First-principles data

compound	symmetry	case	expt.	functional	remark	300 K lattice-scattering resistivity in the basal plane [μΩ·cm]	phonon-limited electrical resistivity ρ_c at 300 K [μΩ·cm]	EPC constant λ	300 K electron mean free path [nm]
ordered Ta1.5Nb1.5Pt	R32, No. 155	-	-	DFT-PBEsol	doubtful	326.0	305.5	2.326	0.771
V3GaC2	P6_3/mmc, No. 194	-	-	DFT-r2SCAN	-	21.52	84.41	0.356	5.182
CaPtAuIn	R3m	on the lattice of SrPtAuIn	-	DFT-r2SCAN	-	21.31	97.78	0.871	4.526
RhPt3	P4/mmm, No. 123	-	-	DFT-PBEsol	-	9.375	10.61	0.516	4.516
ScAuAg	I4mm	-	-	DFT-r2SCAN	-	9.580	11.03	0.161	17.30
YNi2Ga	P6_3/mmc, No. 194	-	-	DFT-r2SCAN	-	12.67	24.24	0.327	7.378
Mg3Pd4Zn2	P-3m1, No. 164	-	-	DFT-r2SCAN	-	7.891	12.87	0.281	17.12
Ti3IrRhIn3	P-6, No. 174	-	-	DFT-r2SCAN	doubtful	95.22	34.78	0.232	7.423
LaIrPt	P-6m2, No. 187	-	-	DFT-r2SCAN	doubtful	43.48	26.02	0.110	46.61
SrSnP	P4/nmm, No. 129	-	electron–phonon coupling constant = 0.55 (tetragonal CaGaN type, single crystal, by McMillan's formula, heat capacity with inverted McMillan formula)	DFT-r2SCAN	-	35.00	205.5	0.625	5.615
CdSc2O	R3m, No. 160	-	-	DFT-r2SCAN	-	42.51	204.1	0.592	3.664
Cu5Sn	R32	on the lattice of Cu5Ge	unstrained Cu5Sn (phase not stated): resistivity = 27.5 μΩ cm (298 K)	DFT-PBEsol	-	5.116	5.275	0.222	21.48